Ta2WMoS8 (space group Pmm2), -1% biaxial strain in the (010) plane / r²SCAN+D3(BJ) / atomic volume 18 A^3/atom
ZrPdSi2 (space group P21/m), at 6 GPa / PBE / electronic density of states near the Fermi level (within about 0.2 eV) 0.265 states/eV per atom
AgCuAl2 (space group P3m1, trigonal) / SevenNet-0 (machine-learned potential) / atomic volume 15 A^3/atom
CaHgBi (space group F-43m) / PBEsol (remark: without LO-TO splitting) / ω_max(Γ) 144 cm^-1
Ti7Nb (space group Im-3m, cubic) / PBE / atomic volume 17 A^3/atom
CaAl2Si2-type BaCd2As2 / PET-MAD-S 1.6 (machine-learned potential) / bulk modulus B 48 GPa
ScGa3O6 (space group Cm, monoclinic), +2.4% (001) biaxial strain / PET-OMat-S (machine-learned potential) / atomic volume 12 A^3/atom
ZrSnS4, free-standing 2D crystal / PBE / lowest zone-center optical phonon frequency (negative if imaginary) 29.72 cm^-1
In3GaP2As2 (space group Cm, monoclinic) / HSE06@PBE / calculated direct gap E_g,dir 0.848 eV
ScGa2AlN4 (space group P3m1, trigonal), 16 GPa / PBE / static ε_r 10
InSbTe3, sheet / PBE / workfunction 5.0 eV
β1-Ni3Si, 2.5 GPa / r2SCAN (remark: doubtful) / electronic density of states near the Fermi level (within about 0.2 eV) 0.454 states/eV per atom
KCrO2 (space group C2/m, monoclinic), +2% (100) biaxial strain / PBEsol / highest spin magnetic moment among all atomic sites 2.605 μB / E(ε) − E(0) 6.093 meV per atom / mean in-plane normal stress in the tension-positive convention 4.242 GPa
TaC (space group P63/mmc) / PBEsol / electronic density of states near the Fermi level (within about 0.2 eV) 0.436 states/eV per atom / E − E_rocksalt 232.2 meV per atom
Cs2CuBiBr6 (space group P4/mmm, tetragonal) / PET-OMAD-S (machine-learned potential) / atomic volume 34 A^3/atom
ZrV3N4 (space group Pm-3m, cubic) / PBEsol (remark: doubtful) / elastic stiffness constant C11 651.4 GPa
Mg2CdZnS4 (space group P4/mmm, tetragonal) / PBEsol (remark: doubtful) / electronic density of states near the Fermi level (within about 0.2 eV) 0.056 states/eV per atom
Cd2Mg2S3Te (space group Pmmm, orthorhombic), 4 GPa / AM05 / electronic density of states near the Fermi level (within about 0.2 eV) 0.078 states/eV per atom
CaYCr2O6 (space group Pmn2_1, orthorhombic) / r2SCAN / net spin moment 0.5 μB per atom
BeCo2O3 (space group Imm2, orthorhombic), -3% (001) biaxial strain / PBE / atomic volume 10 A^3/atom
CrFe4 (space group C2/m, monoclinic), +3.6% [001] uniaxial strain, lateral dimensions fixed / PBEsol (remark: doubtful) / electronic density of states near the Fermi level (within about 0.2 eV) 0.833 states/eV per atom / electron spin polarization in an energy window around E_F 26.66 % / highest spin magnetic moment among all atomic sites 2.311 μB / E(ε) − E(0) 16.50 meV per atom / uniaxial stress (tension positive) 12.77 GPa
NbTaO4 (space group P2_1/c, monoclinic), 4 GPa / PBE / unit-cell parameter a 5.058 Å / unit cell dimension b 5.097 Å / unit-cell parameter c 5.036 Å / mass density 8.661 g/cm3 / ⟨d_NN⟩ 2.030 Å / average of the 6 shortest interatomic distances from the Ta site 2.043 Å
TaReSe3Te (space group P3m1, trigonal) / SCAN / electronic density of states near the Fermi level (within about 0.2 eV) 0.777 states/eV per atom / highest spin magnetic moment among all atomic sites 0.000 μB
MgCu2HfO4 (space group P-6m2, hexagonal) / WC (remark: doubtful: it includes the strain energy of another functional's geometry) / formation energy -1.7 eV/atom
L21 MnPd2Sb, -0.8% axial strain in the [001] direction / PBEsol / electronic density of states near the Fermi level (within about 0.2 eV) 0.430 states/eV per atom / average band velocity magnitude at E_F 5.381 10⁵ m/s / electron spin polarization in an energy window around E_F -15.23 % / highest spin magnetic moment among all atomic sites 3.929 μB / E(ε) − E(0) -0.109 meV per atom / uniaxial stress (tension positive) 0.177 GPa [measured: unstrained MnPd2Sb (Fm-3m): ordered moment 4.4 μB (for Mn, magnetic and neutron diffraction study)]
CsAu3Se2 (space group P-3m1, trigonal), -0.75% (10-10) biaxial strain / GW (G₀W₀@PBE) / calculated band gap 2.0 eV
AuGaS2 (space group P-6m2) / HSE06 / calculated band gap 0.0 eV
Cs2PbBrI5 (space group I4mm, tetragonal) / MS2 / electronic density of states near the Fermi level (within about 0.2 eV) 0.207 states/eV per atom
Ni4HgGe (space group P-6m2, hexagonal) / PET-OMat-S (machine-learned potential) / elastic stiffness constant C44 8.52 GPa / isotropic Poisson ratio (VRH) 0.439 / polycrystalline longitudinal elastic wave velocity v_l 4.156 km s⁻¹ / polycrystalline transverse sound velocity 1.373 km s⁻¹ / Debye temperature (elastic) 197.3 K
PbBrI, sheet / PBEsol / lowest zone-center optical phonon frequency (negative if imaginary) 63.03 cm^-1
L10 CoNi (space group P4/mmm, tetragonal) / r2SCAN / net spin moment 1.3 μB per atom [measured: CoNi (Fm-3m): saturation moment per atom 1.2 μB (extrapolated to 0 K and infinite field, magnetic induction)]
Ni4GeSi3 (space group R3, rhombohedral), +3% (10-10) biaxial strain / PET-OMat-S (machine-learned potential) / atomic volume 12 A^3/atom